When monoclinic GaAlN2 (space group Cm) is calculated with DFT-PBEsol, the calculated bandgap is 2.96 eV. We ran DFT-PBEsol on WMoN2 (space group P-3m1) (+3% uniaxial strain along [1-100], other dimensions held) and found that its electronic DOS in a window of about ±0.2 eV centered on the Fermi energy is 0.453 states/eV per atom, its mean Fermi velocity ⟨v_F⟩ is 7.110 10⁵ m/s, its energy difference ΔE with respect to the unstrained lattice is 16.47 meV per atom and its applied uniaxial stress (σ > 0 for tension) is 17.65 GPa. We ran HSE06@PBE on monoclinic Sn5S3Se7 (space group Cm) and found that its calculated bandgap is 1.24 eV. We ran Tersoff (force field) on α-quartz SiO2 (biaxial ε_∥ = +0.75%, (0001) plane) and found that its V/N is 13.8 Å³/atom. Measurements on unstrained SiO2 (P3221) find a volume of 13.03 Å³/atom (diffraction).